Within SevenNet-0 (machine-learned potential), HfSiC2 in P3m1 is found to have a lowest ω_opt(Γ) (< 0 if imaginary) of 156.4 cm⁻¹.
Within GLLB-SC, hexagonal trilithium antimonide in P6₃/mmc, no. 194 is found to have a harmonic mean of the directional hole effective masses of 0.493 mₑ.
Within PBE, caesium calcium hydride in Pm3̄m, no. 221 (remark: doubtful) is found to have a harmonic mean of the directional hole effective masses of 0.926 mₑ.
Nb3TaN4 in P-6m2 (on the lattice of Nb3VN4) was studied in r²SCAN, where its DOS within ~0.2 eV of EF equals 0.162 states/eV per atom.
Ru₃Hf in Pm3̄m, no. 221 was studied in PBEsol, where its ρ_calc equals 13.49 g/cm^3, its average nearest-neighbour interatomic distance equals 2.757 Å, its lattice parameter along the a axis equals 3.899 Å and its mean distance d_avg of the 12 nearest atoms from the Ru site equals 2.757 Å.
fcc lanthanum metal (ε_biax = +1% in the (001) plane) was studied in PBEsol, where its basal-plane resistivity scaling figure of merit (ρ0λ) equals 6.958 10⁻¹⁶ Ω m², its ρλ along the c-axis equals 6.968 10⁻¹⁶ Ω m² and its mean biaxial stress (tension positive) equals 0.552 GPa.
VNbTi₂N₄ in Cmmm, no. 65 was studied in r²SCAN, where its DOS within ~0.2 eV of EF equals 0.497 states/eV per atom.
Within PBE, CaF2 in Fm-3m (at 4 GPa) is found to have a mean atomic volume of 13.4 Å³ per atom. Experiment gives CaF2 (Fm-3m) at ambient pressure a volume of 13.59 Å³/atom (diffraction).
GaSc₂C₂ in I4/mmm, no. 139 was studied in PET-OMAD-S (machine-learned potential), where its mean atomic volume equals 13.4 Å³ per atom.
Al₂Ti in P3̄m1, no. 164 was studied in PBEsol, where its ρ_calc equals 3.460 g/cm^3, its average nearest-neighbour interatomic distance equals 2.813 Å, its lattice parameter along the a axis equals 2.860 Å, its unit-cell edge length c equals 6.897 Å and its mean distance d_avg of the 6 nearest atoms from the Ti site equals 2.813 Å. In experiments on Al2Ti (I41/amd), the density is 3.512 g/cm³ (X-ray density).
aluminium nitride was studied in PBEsol, where its B0 equals 202 GPa. Experiment gives it a bulk modulus of 210 GPa (wurtzite, derived from measured elastic constants).
Within revPBE, WC-type niobium(III) nitride in P6̄m2, no. 187 (ε_biax = -2% in the (112̄0) plane) is found to have a DOS within ~0.2 eV of EF of 0.113 states/eV per atom, an intraband plasma frequency ωp (isotropic average) of 1.794 eV, an orientation-averaged ρλ product of 56.24 10⁻¹⁶ Ω m², an E(ε) − E(0) of 19.90 meV atom⁻¹ and a mean biaxial stress (tension positive) of -14.29 GPa. In experiments on NbN (Fm-3m), the plasma energy is 7.17 eV (film, 295 K, Drude-Lorentz fit to published optical spectra).